## Sc2AlN3 [Immm], +3.6% uniaxial strain along [010]
r2SCAN meta-GGA results
ΔE vs. the undeformed cell: 11.07 meV per atom
axial stress under uniaxial loading (tensile positive): 9.093 GPa

## LaYCu2In6 [Amm2, #38]
PET-MAD-S 1.6 (machine-learned potential) results
enthalpy of formation: -0.42 eV atom⁻¹

## Ca2AgIn [Fm-3m]
DFT (PBEsol) results
elastic Debye temperature θD: 222.8 K

## thortveitite (Sc2Si2O7), +2.4% equibiaxial strain in (001)
DFT (PBEsol) results
lowest optical phonon frequency at Γ (imaginary shown as negative): 133.6 cm-1
⟨ε∞⟩: 3.613
direction-averaged n(0): 1.901
experiment: unstrained Sc2Si2O7 (C2/m): refractive index = 1.754 (at 589 nm, least principal value)

## MoReS3Se [P3m1, #156]
rVV10 results
calculated band-gap energy: 0.00 eV

## YScGa2N4 [P4mm, #99]
DFT (PBEsol) results
remark: without LO-TO splitting
highest Γ-point phonon frequency: 767 cm-1

## LuZnAsO [R-3m]
MACE-MPA-0 (machine-learned potential) results
lowest optical phonon frequency at Γ (imaginary shown as negative): 66.49 cm-1

## CuNbO3 [C2/m], +1.5% biaxial strain in the (100) plane
DD-RSH-CAM results
calculated Eg^dir: 3.130 eV
experiment: unstrained CuNbO3 (C2/m): smallest direct gap = 2.09 eV (powder, diffuse reflectance)